DFT results

Crystal, Symmetry, Theory, Result, experiment
Ag2PbMgS4, I-4, hybrid DFT (HSE06), calculated smallest direct gap 0.93 eV; calculated E_gap with SO coupling 0.95 eV, -
Al4Ba6Lu2O15, P2/c, hybrid DFT (HSE06), calculated smallest direct gap 5.47 eV; calculated E_gap with SO coupling 5.46 eV, -
As7BaCs7S16Si, P1, hybrid DFT (HSE06), calculated smallest direct gap 2.10 eV, -
RbNaCaLu4O8, P21/m, hybrid DFT (HSE06), calculated smallest direct gap 5.38 eV, -
Ge2Li12S5, R-3m, r²SCANh, calculated smallest direct gap 1.80 eV; calculated E_gap with SO coupling 1.57 eV; volumetric mass density 2.14 g/cm3; decomposition energy ΔE_d (compound minus competing phases) 20 meV/atom, -
PbMgGa2O4(OH)4, Pm, HSE06+D3, calculated smallest direct gap 3.34 eV; volumetric mass density 5.86 g/cm3, -
Mo3Rb2Sb3Se3Tc3, P-6, hybrid DFT (HSE06), calculated smallest direct gap 0.73 eV, -
GeO2, Fddd, hybrid DFT (HSE06), calculated smallest direct gap 5.20 eV; volumetric mass density 4.31 g/cm3; decomposition energy ΔE_d (compound minus competing phases) 52 meV/atom, "GeO2 (rutile structure, P42/mnm): density 6.279 g/cm³ (298 K); GeO2 (rutile, P42/mnm): band gap 4.68 eV (10 K, optical absorption)"
rutile (O2Ti), -, r²SCANh, calculated smallest direct gap 3.10 eV; volumetric mass density 4.29 g/cm3; decomposition energy ΔE_d (compound minus competing phases) 15 meV/atom, "smallest direct gap 3.2 eV (rutile), density 4.24 g/cm³ (rutile, specific gravity)"
Mg2O4Pt, Imma, B3LYP, calculated smallest direct gap 3.17 eV; volumetric mass density 6.48 g/cm3, -
α-Eu2Mo3O12, -, hybrid DFT (HSE06), calculated smallest direct gap 3.13 eV; calculated E_gap with SO coupling 3.14 eV, -
In6O8RuSi2, Fm-3m, hybrid DFT (HSE06), calculated smallest direct gap 1.37 eV; calculated E_gap with SO coupling 1.01 eV, -